Simulation summary

HISS gives an ultrathin sheet of InGeS$_{3}$ a calculated largest energy gap near the Fermi level of 3.047 eV and a calculated E$_{LUMO}$ − E$_{HOMO}$ of 3.047 eV.

DFT (LDA) predicts that Mg substituting for Pb in α-PbO2 (Pbcn) (25% Mg) has a calculated largest energy gap near the Fermi level of 0.265 eV and a calculated E$_{LUMO}$ − E$_{HOMO}$ of 0.000 eV. In experiments on undoped PbO2 (β, P42/mnm), the optical gap is 1.7 eV.

HISS predicts that a substitutional Ge impurity at the Si site in silicon monophosphide (P$\bar{3}$m1) (on 1 of 18 sublattice sites) has a calculated largest energy gap near the Fermi level of 1.189 eV and a calculated E$_{LUMO}$ − E$_{HOMO}$ of 1.189 eV. Measurements on undoped SiP (Cmc21) find a band gap of 1.71 eV.

DFT (PBEsol) predicts that dimagnesium silicate (P$\bar{3}$m1) has a calculated largest energy gap near the Fermi level of 4.679 eV and a calculated E$_{LUMO}$ − E$_{HOMO}$ of 4.679 eV. When Mg2SiO4 (forsterite, Pnma) is measured, the optical gap is 7.5 eV (single crystal, onset of absorption, possibly excitonic, band gap may be higher, optical transmission).

DFT (LDA) predicts that a neutral vacancy on the O sublattice (site 2 of 2) in ordered Mg$_{0.25}$Zn$_{0.75}$O (Cmcm) (32-site supercell) has a calculated largest energy gap near the Fermi level of 2.083 eV and a calculated E$_{LUMO}$ − E$_{HOMO}$ of 2.083 eV. When Mg0.25Zn0.75O (alloy, P63mc) is measured, the band gap is 3.83 eV (film, optical absorption).

DD-PBE0 predicts that a substitutional Si impurity at the Sb site in Y$_{3}$SbO$_{7}$ (Cmcm) (on 1 of 4 sublattice sites) has a calculated largest energy gap near the Fermi level of 3.033 eV, a calculated E$_{LUMO}$ − E$_{HOMO}$ of 2.930 eV, a net spin magnetic moment per cell of 1 μB and a largest single-site spin moment (m$_{max}$) of 0.439 μB.

HSE06+D3(BJ) gives Zn4Se3Te (Pmm2) a calculated largest energy gap near the Fermi level of 2.167 eV and a calculated E$_{LUMO}$ − E$_{HOMO}$ of 2.167 eV.

DD-RSH-CAM gives a substitutional Te impurity at the Mo site (site 1 of 2) in β′-molybdic anhydride (P2$_{1}$/c) (on 1 of 8 sublattice sites) a calculated largest energy gap near the Fermi level of 3.543 eV and a calculated E$_{LUMO}$ − E$_{HOMO}$ of 3.543 eV. When undoped MoO3 (α, orthorhombic) is measured, the band gap is 3.0 eV (bulk, approximate value).

hybrid DFT (HSE06) predicts that MgCdSeTe (Cc) has a calculated largest energy gap near the Fermi level of 2.288 eV and a calculated E$_{LUMO}$ − E$_{HOMO}$ of 2.288 eV.

EV93 predicts that a substitutional P impurity at the Se site in Hf$_{2}$N$_{2}$Se (Immm) (on 1 of 5 sublattice sites) has a calculated largest energy gap near the Fermi level of 1.482 eV and a calculated E$_{LUMO}$ − E$_{HOMO}$ of 0.537 eV.

r²SCAN+D3(BJ)-ATM gives a neutral vacancy on the O sublattice (site 1 of 4) in VP$_{2}$O$_{7}$ (P1) (40-site supercell) (remark: doubtful) a calculated largest energy gap near the Fermi level of 2.345 eV.

GW (G0W0@r²SCAN) predicts that Re substituting for Ta in beta-Li3TaO4 (C2/c) (1 in 4) (remark: doubtful) has a calculated largest energy gap near the Fermi level of 2.463 eV. When undoped Li3TaO4 (C2/c) is measured, the smallest direct gap is 4.85 eV (diffuse reflectance).